First-principles data

At the DFT-r2SCAN level, Au2InZn3 intermetallic (P-4m2, no. 115) (same cell size and shape as Au2InAl3) shows a room-temperature resistivity of 11.3 micro-ohm cm.
Experimentally, unstrained CaO (Fm-3m) has an electronic permittivity of 3.27 and a refractive index of 1.83 (at 589.3 nm, 293 K). At the PBEsol+D3(BJ) level, burnt lime (+5.4% [110]/[001] shear strain) shows a lowest zone-center optical phonon frequency (negative if imaginary) of 286.6 cm⁻¹, a mean high-frequency relative permittivity of 3.896 and a long-wavelength refractive index n∞ averaged over polarisation directions of 1.974.